At the LDA level, InGaNAs (space group P3m1) shows a V/N of 18 Å³ per atom.

According to PET-MAD-S 1.6 (machine-learned potential), Y2PCl3 (space group P4/mmm) has a V/N of 27 Å³ per atom.

At the PBEsol level, KAlSn2O6 (space group P4/mmm) shows a V/N of 13 Å³ per atom.

According to PET-OMat-S (machine-learned potential), Ni2GeSi (space group Pmm2) (-1% biaxial strain in the (001) plane) has a V/N of 12 Å³ per atom.

As measured, PbBr2 (Pnma) has a volume of 30.32 Å³/atom (diffraction). According to optB86b-vdW, PbBr2 (space group Cmce) has a V/N of 36 Å³ per atom.

Measurements on CoFe (Pm-3m) at ambient pressure find a volume of 11.66 Å³/atom (diffraction). According to PBE, alpha′-CoFe (at 10 GPa) has a V/N of 11 Å³ per atom.

At the revPBE level, Pb2TiSnO6 (space group I4mm) shows a V/N of 16 Å³ per atom.

According to r2SCAN, In4GaP5 (space group Imm2) (-1.2% [001] uniaxial strain) has a V/N of 24 Å³ per atom.

At the PBEsol level, CuAu-I ordered InGaAs2 shows a V/N of 25 Å³ per atom.

At the LDA level, Ba2CdTeS6 (space group I4/m) (at 3 GPa) shows a V/N of 24 Å³ per atom.

At the GFN1-xTB (tight binding) level, InB3N3As (space group P3m1) shows a V/N of 13 Å³ per atom.

According to PBEsol, Zn3S2Se (space group P3m1) has a V/N of 20 Å³ per atom.

At the PBE level, YNi4Al8 (space group I4/mmm) shows a V/N of 15 Å³ per atom.

According to BLYP, BaTaO3 (space group Pm-3m) has a V/N of 15 Å³ per atom.

At the PBEsol level, Mg2SnSiN4 (space group I-4) (under biaxial strain of +3% in the (001) plane) shows a V/N of 12 Å³ per atom.

According to PET-OMAD-S+D3(BJ) (machine-learned potential), WSSe (space group P3m1) has a V/N of 18 Å³ per atom.